[r²SCAN+rVV10] Ag2HfI6 (#43): cell volume per atom = 36.2 A^3/atom
[r²SCAN] Cu29Se16 (#1): cell volume per atom = 17.9 A^3/atom
[HSE06] Ba2IrTaO6 (Fm-3m): cell volume per atom = 13.2 A^3/atom
[r²SCAN+rVV10] Mg4MnTe5 (#82): cell volume per atom = 33.0 A^3/atom
[PBEsol] SrGe7N10 (Pc): cell volume per atom = 14.0 A^3/atom
[MS2] Sr7Mg5Si8O28 (P1): cell volume per atom = 13.6 A^3/atom
[r²SCAN+rVV10] PbSnTe2 (#166): cell volume per atom = 33.0 A^3/atom
[r²SCAN] WAs2 (#12): cell volume per atom = 17.0 A^3/atom
[r²SCAN] RbTa2S4 (#59): cell volume per atom = 23.5 A^3/atom
[r²SCAN] KBeSiH5 (#12): cell volume per atom = 15.1 A^3/atom
[r²SCAN] Ca3B2N4 (#166): cell volume per atom = 14.5 A^3/atom
[r²SCAN] Ce8BiTh3O24 (#156): cell volume per atom = 13.8 A^3/atom
[r²SCAN] NaGaSiO4 (#173): cell volume per atom = 12.9 A^3/atom
[HSEsol] CaSiN2 (#19): cell volume per atom = 12.1 A^3/atom; vs observed: CaSiN2 (Pbca): volume = 12.11 Å³/atom (150 K, diffraction)
[r²SCAN] PdAlF6 (#2): cell volume per atom = 11.5 A^3/atom
[r²SCAN+rVV10] Zn35SnTe36 (#156): cell volume per atom = 28.5 A^3/atom
[r²SCAN+rVV10] rock-salt AgCl (Fm-3m): cell volume per atom = 20.8 A^3/atom; vs observed: volume = 21.33 Å³/atom (diffraction)
[r²SCAN+rVV10] TbEr3Br6 (P2/m): cell volume per atom = 33.8 A^3/atom
[r²SCAN] Au2Ti4N3 (#164): cell volume per atom = 12.1 A^3/atom
[r²SCAN] Ti4Os5Ge (#83): cell volume per atom = 14.4 A^3/atom
[r²SCAN] VW12Pb (I4/mmm): cell volume per atom = 16.7 A^3/atom
[r²SCANh] K3WAsSe3 (#62): cell volume per atom = 32.2 A^3/atom
[r²SCAN] Mg3Ga8Al2Sn3P16 (#31): cell volume per atom = 22.0 A^3/atom
[r²SCAN] SrBiCuS3 (#62): cell volume per atom = 22.8 A^3/atom
[r²SCAN] SrTa4O11 (#182): cell volume per atom = 13.1 A^3/atom; vs observed: volume = 13.05 Å³/atom (295 K, diffraction)
[r²SCAN+rVV10] Mg2Al2Te2S3 (P-3m1): cell volume per atom = 24.0 A^3/atom
[r²SCAN] MgAl2N2 (#166): cell volume per atom = 11.3 A^3/atom
[r²SCAN] MgTi3C2N2 (#139): cell volume per atom = 9.9 A^3/atom
[r²SCAN] Ca6Cd2As2S5 (#65): cell volume per atom = 24.5 A^3/atom
[r²SCAN] KNiIn4 (#63): cell volume per atom = 24.1 A^3/atom
[r²SCAN] Mg6Pd5HfBr36 (#5): cell volume per atom = 29.9 A^3/atom
[PBEsol] AlSF (P42/mmc): cell volume per atom = 14.1 A^3/atom